{"formula": "TlZn₃RhSe₅", "sg": "No. 156", "xc": "HSE06", "calculated least direct gap [eV]": 2.20, "calculated band gap with spin-orbit coupling [eV]": 1.38, "density [g/cm³]": 6.46}
{"formula": "Al₂SnO₄", "sg": "No. 40", "xc": "r2SCANh", "calculated least direct gap [eV]": 4.73, "calculated band gap with spin-orbit coupling [eV]": 4.68, "density [g/cm³]": 4.02, "energy above competing phases [meV/atom]": 93}
{"formula": "Rb₂GdScO₄", "sg": "No. 13", "xc": "HSE06", "calculated least direct gap [eV]": 4.81, "calculated band gap with spin-orbit coupling [eV]": 4.76}
{"formula": "Ca₂ErTaO₆", "sg": "No. 7", "xc": "HSE06", "remark": "4f levels left out", "calculated least direct gap [eV]": 6.17}
{"formula": "In8Ga6O21", "sg": "P63/m", "xc": "HSE06", "calculated least direct gap [eV]": 3.22, "calculated band gap with spin-orbit coupling [eV]": 3.14}
{"formula": "Be₃Al₂C₃", "sg": "No. 8", "xc": "r2SCAN", "calculated least direct gap [eV]": 1.13}
{"formula": "Li₄Zn₃S₅", "sg": "No. 160", "xc": "HSE06", "calculated least direct gap [eV]": 3.44}
{"formula": "La₃P₂N", "sg": "No. 62", "xc": "HSE06", "calculated least direct gap [eV]": 0.82, "calculated band gap with spin-orbit coupling [eV]": 0.82, "density [g/cm³]": 5.27, "energy above competing phases [meV/atom]": 77}
{"formula": "Sr₃Ca₃Mn₅TiO₁₈", "sg": "No. 82", "xc": "r2SCAN+U", "calculated least direct gap [eV]": 1.01}
{"formula": "Na2La2Cu(BO3)3", "sg": "Amm2", "xc": "HSE06", "calculated least direct gap [eV]": 4.50}
{"formula": "CaSnN₂", "sg": "No. 122", "xc": "HSE06", "calculated least direct gap [eV]": 2.31, "calculated band gap with spin-orbit coupling [eV]": 2.31, "measured": "CaSnN2 (R-3m): band gap 2.3 eV (UV-vis diffuse reflectance)"}
{"formula": "ordered Sb₂Te₀.₅Se₂.₅", "sg": "No. 12", "xc": "HSE06", "calculated least direct gap [eV]": 0.37, "calculated band gap with spin-orbit coupling [eV]": 0.22}
{"formula": "Li2MgNi3O8", "sg": "P4332", "xc": "HSE06", "calculated least direct gap [eV]": 3.14}
{"formula": "Tb₃SbSe₃", "sg": "No. 214", "xc": "HSE06", "remark": "4f levels left out", "calculated least direct gap [eV]": 0.75, "calculated band gap with spin-orbit coupling [eV]": 0.56}
{"formula": "CaGd₂Al₄SiO₁₂", "sg": "No. 142", "xc": "HSE06", "calculated least direct gap [eV]": 6.39}
{"formula": "AlBH₄", "sg": "No. 216", "xc": "HSE06", "calculated least direct gap [eV]": 3.47}
{"formula": "3C-SiC", "sg": "No. 216", "xc": "HSE06", "calculated least direct gap [eV]": 5.73, "measured": "smallest direct gap 6.0 eV (3C, 298 K)"}
{"formula": "Cs₂GeCl₄", "sg": "No. 62", "case": "non-spin-polarized", "xc": "r2SCAN+rVV10", "calculated least direct gap [eV]": 4.04}
{"formula": "Bi₂HfO₄S", "sg": "No. 123", "xc": "HSE06", "calculated least direct gap [eV]": 2.19}
{"formula": "CdBe₃Te₄", "sg": "No. 31", "xc": "HSE06", "calculated least direct gap [eV]": 2.73}
{"formula": "Li₂BiTaO₆", "sg": "No. 7", "xc": "HSE06", "calculated least direct gap [eV]": 2.66, "calculated band gap with spin-orbit coupling [eV]": 2.66}
{"formula": "ScBO3", "sg": "Pnma", "xc": "HSE06", "calculated least direct gap [eV]": 5.99}
{"formula": "Lu₄Zr₃O₁₂", "sg": "No. 2", "xc": "HSE06", "calculated least direct gap [eV]": 5.97}
{"formula": "GaAlSiO5", "sg": "Pnma", "xc": "HSE06", "calculated least direct gap [eV]": 6.23}